DFT results

Task: estimate the DFT (PBE) result for trigonal ordered Mg0.5Zn0.5O [P3m1, #156] ((0001) biaxial strain, ε = -4.5%).
Answer: total energy per atom referenced to zero strain 32.63 meV per atom and mean in-plane stress σ_∥ (positive = tensile) -10.02 GPa

Task: estimate the DFT (r2SCAN) result for monoclinic Ag5CuSn2 [Pm, #6].
Answer: density of states N(E) averaged over approximately E_F ± 0.2 eV 0.254 states/eV per atom

Task: estimate the DFT (PBE) result for cubic Cr3Co2Si [Fd-3m, #227].
Answer: E_form -0.03 eV/atom

Q: What does DFT-LDA give for rhombohedral Sc2Se3 (scandium sesquiselenide) [R-3m, #166]?
A: The electron effective mass m* is 0.51 mₑ.

Task: estimate the GW (G0W0 from PBE) result for trigonal ordered In0.5Ga0.5P [P3m1, #156] ((0001) biaxial strain, ε = -4.5%).
Answer: calculated E_gap 1.31 eV
In the lab, unstrained In0.5Ga0.5P (alloy, F-43m) shows a band gap of 1.9 eV (298 K, direct, random alloy (disordered Ga/In)).

Task: estimate the DFT (PBEsol) result for trigonal Rb2ZnNiCl6 [P-3m1, #164].
Answer: E_form -1.37 eV/atom

Q: What does DFT (PBE) give for a freestanding sheet of ordered W0.5Mo0.5Se2?
A: The ionization potential is 5.07 eV.

Q: What does PBE+SOC give for a sheet of AgGaSSe?
A: The density of states N(E) averaged over approximately E_F ± 0.2 eV is 0.683 states/eV per atom.

Task: estimate the PET-OMat-S (machine-learned potential) result for low quartz (silicon(IV) oxide) ((0001) biaxial strain, ε = +2.4%).
Answer: volume per atom 13.8 Å³/atom
In experiments on unstrained SiO2 (P3221), the volume is 13.03 Å³/atom (diffraction).

Task: estimate the r2SCANh result for tetragonal HfSnO4 [P-4m2, #115].
Answer: calculated smallest valence-to-conduction band gap at the same k-point 3.531 eV

Task: estimate the r2SCAN+rVV10 result for trigonal InAl2Bi3 [P3m1, #156].
Answer: density of states N(E) averaged over approximately E_F ± 0.2 eV 0.485 states/eV per atom

Q: What does DFT (PBE) give for trigonal ordered Cd0.25Zn0.75S [P3m1, #156] (under uniaxial strain of +1.2% in the [1-100] direction)?
A: The electron effective mass m* is 0.16 mₑ.